{"compound": "hexagonal magnesium diboride", "method": "G₀W₀@r2SCAN", "lifetime of electrons at 2 eV by G0W0 [fs]": 6.8, "inelastic mean free path of electrons at 2 eV by G0W0 [nm]": 9.1, "inelastic mean free path of electrons at 5 eV by G0W0 [nm]": 2.65, "lifetime of holes at 2 eV by G0W0 [fs]": 4.6, "inelastic mean free path of holes at 2 eV by G0W0 [nm]": 3.9}
{"compound": "Bi3Se2S", "space_group": "P-3m1", "method": "r2SCAN+D4", "net magnetic moment [μB/atom]": 0.00}
{"compound": "AlCdSbSe", "space_group": "R3m", "system": "(11-20) slab", "method": "r2SCAN+rVV10", "ionization energy [eV]": 5.37}
{"compound": "anti-Ruddlesden–Popper Bi2Ca4O", "method": "G₀W₀@r2SCAN, with spin-orbit coupling where it matters, at 300 K", "density-of-states mass of the holes by G0W0 [mₑ]": 0.39}
{"compound": "Ac-Hg compound AcHg2", "space_group": "P6/mmm", "method": "r2SCAN, from the optical spectrum", "plasma energy of the free electrons [eV]": 4.73}
{"compound": "ordered GaTe0.25Se0.75", "space_group": "P6_3mc", "system": "temperature: 300, grain: 20", "method": "Boltzmann equation in PET-MAD, on a structure that the potential relaxed and DFT didn't", "share of the lattice thermal conductivity that is tunnelling between modes at 300 K by the Boltzmann equation in a learned potential [%]": 0.00, "share of the heat-carrying phonons' scattering that is by four-phonon collisions at 300 K by the Boltzmann equation in a learned potential [%]": 7.0, "free path beyond which half of the heat is carried at 300 K by the Boltzmann equation in a learned potential [nm]": 112.6, "lattice thermal conductivity along a at 300 K by the Boltzmann equation in a learned potential [W/(m K)]": 22.15, "lattice thermal conductivity along b at 300 K by the Boltzmann equation in a learned potential [W/(m K)]": 22.15, "lattice thermal conductivity along c at 300 K by the Boltzmann equation in a learned potential [W/(m K)]": 0.70}
{"compound": "Y4N3 (yttrium nitride)", "space_group": "R-3m", "method": "isotropic Eliashberg theory in r2SCAN", "superconducting temperature by isotropic Eliashberg theory in r2SCAN, with any correction for spin-orbit coupling [K]": 0.0}
{"compound": "NaCuTiS3", "space_group": "Pnma", "method": "r2SCAN+rVV10", "shear modulus [GPa]": 26, "Young's modulus [GPa]": 66}
{"compound": "Bi7Ta3O18", "space_group": "C2/m", "method": "r2SCAN with the gap of HSE06, with independent particles", "film's extinction coefficient k at 532 nm": 0.00, "film's refractive index n at 532 nm": 2.43}
{"compound": "RbLiMoO4 (rubidium lithium molybdate)", "space_group": "Cc", "method": "the Bethe-Salpeter equation for an X-ray absorption spectrum (on r2SCAN's bands)", "remark": "at one of O's 4 sites", "cross-section at the first peak of the O K edge by the Bethe-Salpeter equation [Mb]": 2.91}
{"compound": "Na2PdH2 (sodium palladium hydride)", "space_group": "I4/mmm", "method": "r2SCAN+rVV10", "volume [Å³/atom]": 13.8}
{"compound": "Th3Cd2C", "space_group": "Cmmm", "method": "r²SCAN", "volume [Å³/atom]": 25.5}
{"compound": "Ge3Mg2O8", "space_group": "P4_332", "system": "temperature: 300", "method": "r²SCAN", "lattice thermal conductivity along c at 300 K by the Boltzmann equation in r2SCAN [W/(m K)]": 12.28}
{"compound": "In4Bi3As (indium bismuth arsenide)", "space_group": "Pm-3m", "method": "r2SCAN+rVV10", "shear modulus [GPa]": 16, "Young's modulus [GPa]": 43}
{"compound": "ClSb2Se", "space_group": "R-3m", "method": "HSE06", "calculated band gap [eV]": 0.00}
{"compound": "lithium niobate-type magnesium metatitanate", "method": "Boltzmann equation in r2SCAN", "share of the lattice thermal conductivity that is tunnelling between modes at 600 K by the Boltzmann equation in r2SCAN [%]": 14.31, "ratio of the best direction's lattice thermal conductivity to the worst's at 600 K by the Boltzmann equation in r2SCAN": 1.07, "lattice thermal conductivity in its worst direction at 600 K by the Boltzmann equation in r2SCAN [W/(m K)]": 5.83, "mean width of the phonons, as a share of their frequency, at 600 K by the Boltzmann equation in r2SCAN [%]": 3.15, "mean lattice thermal conductivity in r2SCAN at 600 K [W/(m K)]": 6.09}
{"compound": "Mg4MnB10", "space_group": "P6/mmm", "method": "r2SCAN, from the optical spectrum", "plasma energy of the free electrons [eV]": 5.10}
{"compound": "NaGaS2 (sodium gallium sulfide)", "space_group": "I-42d", "method": "r2SCAN+rVV10", "density [g/cm³]": 2.92, "energy above competing phases [meV/atom]": -27, "cohesive energy [eV/atom]": 3.71}
{"compound": "AlBMgO4", "space_group": "Pnma", "system": "(121) slab", "method": "r²SCAN", "surface energy [J/m2]": 1.63}
{"compound": "LiHf3Si3", "space_group": "C2/m", "method": "r²SCAN", "net magnetic moment [μB/atom]": 0.00}
{"compound": "MgInGaTe4 (magnesium indium gallium telluride)", "space_group": "I-4", "method": "r2SCAN+rVV10", "bulk modulus [GPa]": 30}
{"compound": "ZrNb2C2 (zirconium niobium carbide)", "space_group": "Immm", "system": "(103) slab", "method": "r²SCAN", "surface energy [J/m2]": 2.15}
{"compound": "beta-CrPO4", "space_group": "Cmcm", "lab value": "ordered moment = 2.55 μB (for Cr, give or take 0.1, at 5 K, by neutron diffraction, on a powder)", "method": "r2SCAN+U", "largest atomic moment [μB]": 2.41, "magnetisation [T]": 0.00, "lead of parallel spins over the best other order [meV per magnetic atom]": -8}
{"compound": "CuNbO3 (copper niobium oxide)", "space_group": "C2/m", "lab value": "smallest direct gap = 2.09 eV (powder, diffuse reflectance), band gap = 1.89 eV (powder, diffuse reflectance)", "method": "HSE06", "calculated least direct gap [eV]": 2.43, "calculated band gap with spin-orbit coupling [eV]": 2.36, "density [g/cm³]": 4.83, "energy above competing phases [meV/atom]": 12}
{"compound": "Sc-Zr-In compound Sc3Zr2In3", "space_group": "P6_3/mcm", "system": "(10-12) slab", "method": "r²SCAN", "surface energy [J/m2]": 1.31}
{"compound": "Cu3NiO6", "space_group": "Cmmm", "method": "r²SCAN", "formation energy [eV/atom]": -0.64}
{"compound": "MnP-type palladium monogermanide", "space_group": "Pnma", "method": "r²SCAN", "root-mean-square Fermi velocity [10⁵ m/s]": 8.03, "plasma frequency along a [eV]": 5.36, "plasma frequency along b [eV]": 5.32, "plasma frequency along c [eV]": 4.68}
{"compound": "La6ZnSi2 (lanthanum zinc silicide)", "space_group": "P-62m", "system": "(0001) slab", "method": "r²SCAN", "surface energy [J/m2]": 0.85}
{"compound": "Ti2VIn", "space_group": "Cmcm", "method": "r²SCAN", "volume [Å³/atom]": 17.6}
{"compound": "MnNiSi (manganese nickel silicide)", "space_group": "Pnma", "method": "r²SCAN", "formation energy [eV/atom]": -0.53}
{"compound": "CuIn2PSe2", "space_group": "I-4m2", "method": "HSE06", "calculated least direct gap [eV]": 0.81, "calculated band gap with spin-orbit coupling [eV]": 0.75, "density [g/cm³]": 5.30, "energy above competing phases [meV/atom]": 2}
{"compound": "Ga2MgS2Se2", "space_group": "R-3m", "method": "G₀W₀@r2SCAN", "electrons' onset of fast impact ionisation by G0W0 [eV]": 7.97, "calculated band gap by G0W0, as the ionisation rates use it [eV]": 2.91, "holes' onset of fast impact ionisation by G0W0 [eV]": 6.2, "lifetime of electrons 15 eV above the conduction bottom by G0W0 [fs]": 0.75}